- HfNbC in Fmmm: GGA-PBEsol (remark: without LO-TO splitting) maximum zone-center phonon frequency (no LO-TO splitting) 501 cm-1
- ω-niobium, -1.5% uniaxial strain parallel to [1-100]: PET-OMAD-S (machine-learned potential) (remark: without LO-TO splitting) maximum zone-center phonon frequency (no LO-TO splitting) 177 cm-1
- Ba2YAsO6 in Fm-3m, fixed Ba2ScAsO6 cell: evGW0@r²SCAN calculated minimum direct energy gap 6.486 eV
- YMoN3 in Ama2: r²SCAN orientationally averaged effective hole mass (harmonic average) 0.832 mₑ
- Al2Te5 in Cmc2_1: HSE06+D3(BJ) E_form -0.4 eV/atom
- post-perovskite magnesium metagermanate: r²SCAN+D3(BJ) minimum optical phonon frequency ω_min at the Γ point (imaginary modes negative) 128.8 cm-1, mean clamped-ion dielectric constant 3.632, orientationally averaged refractive index in the long-wavelength limit 1.906; vs experiment: MgGeO3 (phase not stated): refractive index 1.755 (at 589 nm, middle principal value)
- Pd3Sn in R-3m: TM V/N 16 Å³/atom; vs experiment: Pd3Sn (Pm-3m): volume 15.61 Å³/atom (diffraction)
- Hf2TaIrO8 in Cmm2: r²SCAN (remark: without LO-TO splitting) maximum zone-center phonon frequency (no LO-TO splitting) 820 cm-1
- ZnAl4Sb4S in R3m, shear strain of +1.12% between the [0001] and [1-100] directions: HISS calculated minimum direct energy gap 1.373 eV, ΔE vs. the undeformed cell 0.319 meV/atom, shear stress component 0.332 GPa
- Cd2SiTe4 in I-42m: GGA-PBEsol ε(0) 12
- BaScAgS2Se in Cmcm, at 2 GPa: GGA-PBEsol V/N 22 Å³/atom
- R-niobium pentoxide in C2/m, -3% uniaxial strain parallel to [001]: BLYP calculated VBM–CBM gap 1.8 eV; vs experiment: Nb2O5 (phase not stated): band gap 3.4 eV (n-type)